DFT results

Crystal & Space group & Case & Method & Volume [Å³ per atom] & experiment \\
\hline
Rb2WTlF6 & Fm-3m, #225 & - & GGA-PBEsol & 20.0 & - \\
Ni6MgAlC2 & P4/mmm & at 5 GPa & AM05 & 10.3 & - \\
beta-Ge3N4 & P63/m & -2.4% biaxial strain in the (0001) plane & GGA-PBEsol & 11.9 & - \\
Ge3Si & P-6m2 & - & GFN1-xTB (tight binding) & 23.7 & - \\
PtCuSn2 & P-3m1, #164 & under biaxial strain of +1.6% in the (0001) plane & GGA-PBEsol & 19.6 & - \\
sodium indate & R-3m, #166 & - & GGA-PBEsol & 15.3 & - \\
SnSi3O8 & C2/m & -1% uniaxial strain along [010] & GGA-PBEsol & 8.8 & - \\
YGaAlN3 & Cm & -0.75% uniaxial strain along [001] & GGA-PBE & 13.1 & - \\
Ni6CdAlC2 & P4/mmm, #123 & - & GGA-PBE & 11.1 & - \\
ScCu3Se3 & R-3, #148 & - & r²SCAN & 18.5 & - \\
CdPbSSe & R3m & -1% biaxial strain in the (10-10) plane & rev-vdW-DF2 & 25.2 & - \\
cubic potassium hexabromostannate(IV) & - & - & r²SCAN & 33.4 & - \\
Ba2TiZrO6 & P4/mmm & at 12 GPa & CHGNet 0.3.0 (machine-learned potential) & 13.4 & - \\
Mg2CdSn5O8 & Pm, #6 & under 2 GPa pressure & PBE+D3(BJ) & 16.2 & - \\
Ba2CdGe2O7 & P-421m & - & r²SCAN & 17.4 & - \\
Ni7Al2Si2 & P-6m2, #187 & - & GGA-PBEsol & 11.5 & - \\
Ti3VO8 & P-4m2, #115 & +1.5% axial strain in the [001] direction & GGA-PBE & 11.6 & - \\
HAlO2 & R3m, #160 & - & GGA-PBEsol & 7.8 & HAlO2 (Pnma): volume = 7.38 Å³/atom (diffraction) \\
CaPb2Ti3O9 & P4mm, #99 & - & GGA-PBEsol & 12.2 & - \\
vanadia & I4/mmm, #139 & under 1.5 GPa pressure & GGA-PBE & 15.5 & V2O5 (Pmmn) at ambient pressure: volume = 12.91 Å³/atom (diffraction) \\
PbZnSSe & P3m1, #156 & - & GGA-PBE & 29.2 & - \\
ordered CdSe0.5Te0.5 & P3m1, #156 & under 4 GPa pressure & r²SCAN & 29.5 & - \\
ordered ReSe0.75Te1.25 & Pm, #6 & - & PBE+D3(BJ) & 22.4 & - \\
cubic gallium(III) antimonide & - & under biaxial strain of -4.5% in the (111) plane & PBE+D4 & 27.0 & - \\
PtCu6 & R-3m & -3% biaxial strain in the (0001) plane & PET-OMat-S (machine-learned potential) & 12.1 & - \\
Y5Ni2Bi & I4/mcm, #140 & under biaxial strain of +1.2% in the (001) plane & GGA-PBEsol & 24.3 & - \\
In5AlP5As & P3m1, #156 & +0.8% axial strain in the [1-100] direction & r²SCAN & 25.4 & - \\
GeSi2C2 & R3m, #160 & - & GGA-PBEsol & 12.4 & - \\
Mo5B6 & Cmmm & -3% biaxial strain in the (001) plane & GGA-PBEsol & 9.4 & - \\
CoPt2NiSi4 & Pm, #6 & - & SevenNet-0 (machine-learned potential) & 13.7 & - \\
Ge5Si & P3m1, #156 & - & SevenNet-l3i5 (machine-learned potential) & 23.1 & - \\
TiNb5N6 & Cmmm, #65 & - & r²SCAN & 10.6 & - \\